## K4Nb2S11 [Pca2_1, #29]
BEEF-vdW results
mean atomic volume: 28.0 Å³/atom
measured: volume 25.87 Å³/atom (293 K, diffraction)